Calculated properties

| Crystal | Symmetry | System | Method | Remark | Result | experiment |
|---|---|---|---|---|---|---|
| CdZnTe2 | R3m | - | HSE06@PBE | - | calculated lowest direct band-gap energy E_dir 1.326 eV | - |
| Cd2Zn3S5 | R3m | (11-20) surface, 7.8 Å film | DFT-PBEsol | - | calculated bandgap 2.17 eV | - |
| monoclinic HfTiS2Se2 | P2/m, monoclinic | two-dimensional structure, 1 layer thick | r2SCAN+D3(BJ) | - | cleaving energy 0.37 J/m^2 | - |
| wurtzite ZnO | P63mc | (10-10) surface, 5.7 Å film | PBE+D3(BJ) | - | conduction band minimum below the vacuum level 4.53 eV | electron affinity = 4.6 eV ((10-10) face) |
| Ga2SeS | - | two-dimensional structure | DFT (LDA) | - | ionization potential 6.13 eV | - |
| rhombohedral GeBiSbS4 | R3m, rhombohedral | two-dimensional structure, 1 layer thick | rev-vdW-DF2 | doubtful | ionization potential 6.04 eV | - |
| B19 WIr | - | (001) face, film thickness 14.6 Å | DFT-PBEsol | doubtful: it includes the strain energy of another functional's geometry | surface energy per unit area 2.84 J/m^2 | - |
| monoclinic NaHS (sodium hydrosulfide) | P21/m, monoclinic | (110) face, film thickness 8.7 Å | DFT-PBEsol | - | conduction band minimum below the vacuum level 1.82 eV | - |